DFT results

monoclinic vanadium(II) chloride (space group C2/m, No. 12) by HISS → magnetic moment 0.00 μB/atom
wurtzite manganese telluride (space group P63mc, No. 186) by r2SCAN+SOC (remark: not the ground state) → magnetic moment 2.50 μB/atom
CoCu3 (space group R-3m), on the lattice of CoPt3 by DFT (LDA) → magnetic moment 0.43 μB/atom
Ti4NbCo (space group P4/mmm), +6.75% shear strain between [001] and [100] by HSEsol → magnetic moment 0.08 μB/atom
tetragonal CuAgMnSnSe4 (space group I-4, No. 82) by DFT (PBEsol) → magnetic moment 0.59 μB/atom
Heusler MnCo2Sn, -3% (001) biaxial strain by DFT (LDA) → magnetic moment 1.21 μB/atom; vs observed: MnCo2Sn (Fm-3m): net moment = 1.26 μB/atom (at 5 K, by SQUID magnetometry, on a polycrystal)
monoclinic MgCdVO4 (space group Cm, No. 8) by revPBE0 → magnetic moment 0.14 μB/atom
tetragonal Co2IrAl3 (space group P4/mmm, No. 123) by DFT (r2SCAN) → magnetic moment 0.10 μB/atom
full-Heusler TiFe2Ge, lattice parameters set to TiFe2Si values by BEEF-vdW → magnetic moment 0.00 μB/atom
triclinic copper selenite (space group P-1, No. 2) by vdW-DF-cx (remark: not the ground state) → magnetic moment 0.19 μB/atom; vs observed: CuSeO3 (Pnma): saturation moment per atom = 0.16 μB (powder, SQUID magnetometry in 1 T)
Cd2Gd2NiPtGe4 (space group C222) by PBEsol+SOC → magnetic moment 1.38 μB/atom
hexagonal Fe3PbGe2 (space group P-6m2, No. 187), lattice parameters set to Fe3Sn2Pb values by r2SCAN+rVV10 → magnetic moment 1.34 μB/atom
CuZnSn2O6 (space group R3) by hybrid DFT (HSE06) → magnetic moment 0.10 μB/atom
tetragonal VAu (space group P4/nmm, No. 129), lattice parameters set to TiAu values by HISS (remark: doubtful: the cell isn't fully relaxed) → magnetic moment 1.31 μB/atom
tetragonal Ti3WAu2 (space group P4/mmm, No. 123) by DFT (PBEsol) (remark: doubtful) → magnetic moment 0.13 μB/atom
tetragonal CrCoPd2 (space group P4/mmm, No. 123) by DFT (r2SCAN) (remark: doubtful) → magnetic moment 1.41 μB/atom
tetragonal FeAu2Sb (space group I4/mmm, No. 139) by DFT (r2SCAN) (remark: not the ground state) → magnetic moment 0.79 μB/atom
rhombohedral CoNbO3 (space group R-3, No. 148) by revPBE0 → magnetic moment 0.00 μB/atom
cubic VFeCoGa (space group F-43m, No. 216), +1.6% (001) biaxial strain by DFT (PBEsol) → magnetic moment 0.24 μB/atom
cubic Ba2ScFeO6 (space group Fm-3m, No. 225) by hybrid DFT (HSE06) (remark: not the ground state) → magnetic moment 0.30 μB/atom
trigonal MoRuIrO6 (space group P3m1, No. 156), +0.5% (0001) biaxial strain by DFT (LDA) → magnetic moment 0.20 μB/atom
FePt5 (space group Cmmm) by DFT (PBEsol) → magnetic moment 0.76 μB/atom
Fe3CoNi2 (space group P4/mmm) by DFT (LDA) → magnetic moment 1.48 μB/atom
triclinic MnPdO4 (space group P-1, No. 2) by optB88-vdW → magnetic moment 0.00 μB/atom